Ir4Ga3Al [P4/mmm, No. 123] by r²SCAN -> volume 13.8 Å³ per atom
Pt2IBr3 [P1], -1% biaxial strain in the (001) plane by PET-MAD-S 1.6 (machine-learned potential) -> volume 30.1 Å³ per atom
WVGe [P4/nmm] by GGA-PBEsol -> volume 14.3 Å³ per atom
YScCS [R3m, No. 160] by r²SCAN+SOC -> volume 17.1 Å³ per atom
Ca3Sc2Os [P4/mmm, No. 123] by r²SCAN+SOC -> volume 28.6 Å³ per atom
Ir3Zn [Pmmm] by SevenNet-0 (machine-learned potential) -> volume 14.5 Å³ per atom
RuCu8 [I4/mmm, No. 139], at 9 GPa by r²SCAN -> volume 11.2 Å³ per atom
V4WRu [Cmmm], -3% biaxial strain in the (001) plane by PET-MAD-S 1.6 (machine-learned potential) -> volume 13.3 Å³ per atom
Cu5Ga [Cmmm, No. 65], ε_biax = -1% in the (001) plane by PET-OMat-S (machine-learned potential) -> volume 12.2 Å³ per atom
LaPdSiN [P4/nmm, No. 129] by HSE06 -> volume 16.5 Å³ per atom
Li2PdCu9 [P-3m1] by LDA -> volume 11.2 Å³ per atom
Cr2SiMoC4 [P3m1] by HSE06 (remark: doubtful) -> volume 11.6 Å³ per atom
CsRbLi4Cl6 [C2/m] by PBEsol+D3(BJ) -> volume 22.3 Å³ per atom
AuAlS2 [P2/c, No. 13] by HSE06 -> volume 18.8 Å³ per atom
YZr2N3 [I4/mmm, No. 139] by AM05 -> volume 12.5 Å³ per atom
RhCoAl2 [Fm-3m] by PET-OMAD-S (machine-learned potential) -> volume 12.2 Å³ per atom
PtAu3 [C2/m] by SevenNet-l3i5 (machine-learned potential) -> volume 17.4 Å³ per atom
Ba4SbICl4 [Cm], +1.5% uniaxial strain along [010] by PET-OMAD-S+D3(BJ) (machine-learned potential) -> volume 35.8 Å³ per atom
ZrRuFeSn [F-43m, No. 216] by HSE06 -> volume 15.8 Å³ per atom
HgPtCl6 [C2/m, No. 12], +1.5% uniaxial strain parallel to [001] by vdW-DF -> volume 27.1 Å³ per atom
Ti2Rh [I4/mmm, No. 139] by PET-OMat-S (machine-learned potential) -> volume 15.4 Å³ per atom
Sb4Se3 [R-3m, No. 166], at 3 GPa by PET-OMat-S+D3(BJ) (machine-learned potential) -> volume 25.6 Å³ per atom
ScPO4 [Cmmm, No. 65] by vdW-DF3-opt2 -> volume 9.7 Å³ per atom [measured: ScPO4 (I41/amd): volume 10.50 Å³/atom (diffraction)]
Zn2InGa3O8 [R-3m, No. 166] by r²SCAN -> volume 10.9 Å³ per atom
PbSc2SnO6 [R3, No. 146] by MACE-MPA-0+D3(BJ) (machine-learned potential) -> volume 13.2 Å³ per atom
Zn2SSe [P3m1], +0.75% uniaxial strain along [0001] by r²SCAN -> volume 21.2 Å³ per atom
3R-MoS2 [R3m, No. 160], +3% uniaxial strain parallel to [0001] by PET-OMat-S+D3(BJ) (machine-learned potential) -> volume 18.0 Å³ per atom [measured: unstrained MoS2 (R3m): volume 17.73 Å³/atom (diffraction)]
Y2PTe [C2/m, No. 12] by optB88-vdW -> volume 25.9 Å³ per atom
SnPtS3Se [Cm, No. 8] by rVV10 -> volume 22.7 Å³ per atom
Sn4GeSe5 [I4, No. 79] by LDA -> volume 24.9 Å³ per atom
Sn3Ge8C [P3m1, No. 156] by GFN1-xTB (tight binding) -> volume 24.2 Å³ per atom
TiFeB2 [Amm2] by r²SCAN -> volume 9.3 Å³ per atom